Compound & Space group & Functional & Cell volume per atom [Å³ per atom] & experiment \\
\hline
Cs2ZnGe3Se8 & P212121 & vdW-DF2 & 34.0 & volume 30.14 Å³/atom (293 K, diffraction) \\